Computed values

Compound  Symmetry  System  observed  Functional  Remark  Result
Re2Al3  P-3m1, No. 164  NM calculation  -  r²SCAN  -  E_form -0.04 eV/atom
PbS3  P-421m  -  -  r2SCAN+rVV10  -  E_form -0.25 eV/atom
NaAlSiO4  I-4  -  NaAlSiO4 (nepheline (hexagonal), P63): density 2.61 g/cm³  GGA-PBEsol  -  calculated density 2.51 g/cc
DyOs3B2  P6/mmm  -  -  r²SCAN  4f moments left out  total magnetic moment per atom 0.00 μ_B/atom
lanthanum aluminate  Imma, No. 74  -  LaAlO3 (R-3c): band gap 5.6 eV (single crystal, optical measurement)  GW (G₀W₀@r2SCAN)  -  calculated electronic band gap 5.74 eV
SnF3  Fm-3m, No. 225  -  -  HSE06  -  calculated electronic band gap 4.06 eV
BaAsO2I  Ama2, No. 40  -  -  r2SCAN+rVV10  -  calculated density 5.33 g/cc; energy relative to the most stable decomposition products 29 meV per atom; atomisation energy per atom 4.50 eV/atom
NaAgTe  Pnma, No. 62  -  -  r2SCAN+rVV10  -  pressure dependence of the mean index of refraction d⟨n⟩/dP 4.24 10⁻³ per GPa; stress-optical constant C_max 56.52 per TPa; maximum acousto-optical figure of merit n⁶p²/(ρv³) for longitudinal sound waves 8.47 10⁻¹⁵ s³/kg; highest value of the Brillouin figure n⁷p²/(ρv) 557 10⁻⁹ m² s/kg
Ca5N  P-3m1, No. 164  -  -  r²SCAN  -  volume 32.5 Å3/atom
YNi  Cmcm  -  YNi (Pnma): volume 20.34 Å³/atom (diffraction)  r²SCAN  -  volume 20.1 Å3/atom
cesium heptafluoroxenate  P213, No. 198  -  -  r²SCAN  -  total magnetic moment per atom 0.00 μ_B/atom
Mg3W4Se8Br6  P312, No. 149  -  -  r2SCAN+rVV10  -  calculated Kane energy at the minimum direct band gap 3.18 eV
Rh2CdSn  Fm-3m, No. 225  -  -  r²SCAN  -  E_form -0.38 eV/atom
As8O11  P1, No. 1  -  -  HSE06  -  calculated electronic band gap 3.58 eV
InAlI4  I41/a  temperature: 300, bands: hse06, carriers: holes, doping: 19  -  AMSET (r2SCAN's bands fitted to HSE06's, with spin-orbit coupling)  -  fraction of hole scattering due to polar phonons in the pure crystal at 300 K 94 %; inverse hole lifetime due to polar phonons in the impurity-free crystal at 300 K 508.1 per ps; AMSET electrical conductivity at 300 K for a hole concentration of 10¹⁹ cm⁻³ 12 S/cm; Seebeck coefficient calculated with AMSET at 300 K and a hole concentration of 10¹⁹ cm⁻³ 405 uV/K
Zn2TiSiN4  I-4  temperature: 300, mass of: Si, mass: 72.6  -  Boltzmann equation in PET-MAD, on a structure that the potential relaxed and DFT didn't, with Si's mass set to 72.6  -  κ_C/(κ_P + κ_C) at T = 300 K (MLIP-based phonon BTE, mass substitution on one element) 0.0 %; Γ_4ph/Γ_total of heat-carrying modes (300 K, MLIP-based BTE, modified mass for one element) 4 %; Λ_50 at 300 K (phonon BTE, MLIP, mass of one element changed) 184.6 nm